Computed values

PBEsol predicts that Mn6B2Si [Immm, No. 71] has a unit-cell parameter a of 6.641 Å, a unit-cell edge length b of 6.741 Å and a unit-cell edge length c of 7.477 Å.

r2SCAN gives a P atom occupying a N lattice site (site 1 of 6) in Ta3YN6 [P2_1/m, No. 11] (dopant: P, 4.17%) a unit-cell parameter a of 8.758 Å, a unit-cell edge length b of 3.188 Å, a unit-cell edge length c of 8.847 Å, an average distance from the dopant site to its 5 nearest neighbors of 2.598 Å and a ΔV_atom/V_atom of 3.429 %.

PBEsol predicts that Er substituting for Ba in cubic BaSnO3 [Pm-3m] (1 in 8) has a unit-cell parameter a of 4.120 Å, an average distance from the dopant site to its 12 nearest neighbors of 2.829 Å and a ΔV_atom/V_atom of -0.148 %.

r²SCAN+D3(BJ) gives 2H-niobium disulphide a unit-cell parameter a of 3.331 Å and a unit-cell edge length c of 11.93 Å. When NbS2 (P63/mmc) is measured, a = 3.31, c = 11.89 Å (2H, diffraction).